Simulation summary

formula; symmetry; case; lab value; functional; calculated energy gap [eV]
ordered ZnSe0.5S0.5; #115; -1% (001) biaxial strain; -; hybrid DFT (HSE06); 2.50
ordered GaP0.25As0.75; #6; under 1.5 GPa pressure; GaP0.25As0.75 (alloy, F-43m): band gap = 1.72 eV (film, photoluminescence); r²SCAN+D3(BJ); 1.22
ordered Sn0.5Ge0.5O2; #65; +1% (001) biaxial strain; -; GLLB-SC; 2.32
Ti4CrFe2Co; #160; -; -; DFT (PBE); 0.00